Compound & Symmetry & Functional & Calculated direct gap E_g,dir [eV] & experimental value \\
\hline
alpha-Si3N4 & P31c & RPBE & 4.810 & optical gap 5.6 eV (powder, diffuse reflectance edge) \\